Calculated properties

crystal	symmetry	case	theory	remark	result	lab value
trigonal ordered MoSe₀.₅Te₁.₅	P3m1, No. 156	biaxial ε_∥ = +0.5%, (0001) plane	HSE06 hybrid DFT	-	calculated E_gap 1.01 eV	-
trigonal NiTeSe	P3m1, No. 156	+2% strain applied along the [0001] axis	DFT (PBE)	-	volume 21.5 Å³ per atom	-
monoclinic NiFe₃P₄	Pm, No. 6	+1.5% strain applied along the [100] axis	revTPSS	-	volume 11.2 Å³ per atom	-
orthorhombic Co₂Fe₃Ti	Cmmm, No. 65	biaxial ε_∥ = -2%, (010) plane	PET-OMat-S (machine-learned potential)	-	volume 11.7 Å³ per atom	-
CdZnSe2	P3m1	-	WC	-	calculated E_gap 0.47 eV	CdZnSe2 (alloy, F-43m): band gap = 2.1 eV (experimental value quoted from Adachi's 2009 compilation)
orthorhombic ordered AlP₀.₂₅As₀.₇₅	Amm2, No. 38	-	DFT (PBEsol)	-	harmonic mean of the directional hole effective masses 0.256 m_e; modulus of rigidity (Hill average) 41.07 GPa; aggregate Young's modulus Y (VRH) 104.3 GPa; ν_VRH 0.270; theoretical Vickers hardness (H_v, empirical model) 6.201 GPa	-
trigonal Ge₂Si	P3m1, No. 156	-	DFT (PBEsol)	-	modulus of rigidity (Hill average) 51.96 GPa; aggregate Young's modulus Y (VRH) 125.5 GPa; elastic tensor component C11 148.0 GPa; elastic tensor component C12 38.02 GPa; elastic tensor component C13 29.35 GPa	-
rhombohedral TaLi₂SbO₆	R3, No. 146	-	AM05	-	harmonic mean of the directional hole effective masses 1.910 m_e	-
monoclinic MnCdS₂	Cm, No. 8	-	PET-OMat-S (machine-learned potential)	-	ΔE_f -0.60 eV per atom	-
trigonal ordered WSe₀.₅Te₁.₅	P3m1, No. 156	-2.4% strain applied along the [112̄0] axis	rev-vdW-DF2	-	volume 23.9 Å³ per atom	-
AgZn2GaS4	Pmn21	-	r2SCAN meta-GGA	-	harmonic mean of the directional hole effective masses 0.549 m_e	-
orthorhombic Sn₂NiCuAg₄	Pmm2, No. 25	-	DFT (PBE)	-	volume 17.5 Å³ per atom	-
cubic perovskite potassium nickel trifluoride	-	-	r2SCAN meta-GGA	-	volume 12.8 Å³ per atom	-
hexagonal ordered Ge₀.₇₅Si₀.₂₅	P6̄m2, No. 187	+3% strain applied along the [0001] axis	r2SCAN meta-GGA	-	E_strained − E_unstrained 9.777 meV/atom; longitudinal stress in uniaxial tension (+) or compression (−) 4.904 GPa	-
HfTi3Si2Ge2	Pm	-2.25% biaxial strain in the (001) plane, other dimensions held	PET-OMAD-S (machine-learned potential)	-	E_strained − E_unstrained 17.12 meV/atom; mean in-plane stress (negative in compression) -8.236 GPa	-
trigonal AlMoTiC	P3̄m1, No. 164	biaxial ε_∥ = +1%, (0001) plane	DFT (PBEsol)	-	perpendicular strain ε_⊥ along the (0001) normal -0.668 %	-
triclinic arsenic trisulfide	P1̄, No. 2	-0.75% strain applied along the [100] axis	PBE+D3(BJ)	-	volume 23.5 Å³ per atom	unstrained As2S3 (P-1): volume = 24.42 Å³/atom (diffraction)
Ag3Cd	P63/mmc	+1% uniaxial strain along [11-20]	DFT (PBEsol)	-	electronic DOS in a window of about ±0.2 eV centered on the Fermi energy 0.227 states/eV per atom; E_strained − E_unstrained 0.525 meV/atom; longitudinal stress in uniaxial tension (+) or compression (−) 0.823 GPa	-
molybdenum disulfide	-	free-standing 2D crystal	HSE06 hybrid DFT	-	CBM depth below vacuum 4.00 eV	-
tetragonal AlScLa₂O₆	I4/m, No. 87	cell parameters taken from Lu₂ScAlO₆	DFT (PBEsol)	-	harmonic mean of the directional hole effective masses 0.942 m_e	-
CuCd2GaS4	I-42m	-	PET-MAD-S 1.6 (machine-learned potential)	without LO-TO splitting	maximum zone-center phonon frequency (no LO-TO splitting) 327 cm^-1	-
monoclinic PbZn₂Sb	Pm, No. 6	-	MACE-MPA-0 (machine-learned potential)	doubtful	lowest q = 0 optical phonon frequency ν_opt (minus sign if imaginary) 14.03 cm^-1	-
monoclinic GeSi₂N₄	P2₁/m, No. 11	at 15 GPa	DFT (PBEsol)	-	longest N bond length in the first coordination shell 1.816 Å; relative volume change -5.820 %	-
wurtzite Si₀.₅Ge₀.₅	P6₃mc, No. 186	-	DFT (PBE)	-	calculated direct band gap 0.388 eV	-